- orthorhombic Sr3P4 in Fdd2, (0 1 0) face, film thickness 8.6 Å: PBEsol surface energy σ 0.60 J/m2
- monoclinic ordered Sn0.5Ge0.5O2 in P21/c, (0 1 0) face, film thickness 9.3 Å: PBEsol surface energy σ 1.16 J/m2
- Tl3AsSe2S in Cm: PBE CBM effective mass 0.49 m_0
- MnP-type WP in Pnma, neutral H interstitial defect (H_{i}), 32-site supercell: PBE maximum host-atom displacement 0.057 Å
- trigonal Ga5AlN6 in P3m1, Ge at the Ga position (Ge_{Ga}) (site 5 of 5), on 1 of 20 sublattice sites: SevenNet-0 (machine-learned potential) substitutional energy 1.13 eV
- zinc-blende InP in F-43m: PBE heat of formation -0.24 eV per atom; vs experiment: formation enthalpy = -75 kJ/mol (298 K, thermochemical tables)
- orthorhombic Hf2TaC3 in Immm: PET-OMAD-S (machine-learned potential) incompressibility 257 GPa
- alpha-SnO in P4/nmm, sheet, 1 layer: PBE+D3(BJ) nearest-neighbor distance averaged over all atoms 2.246 Å, vertical height h between the lowest and highest atoms 2.371 Å, length of lattice vector a 3.816 Å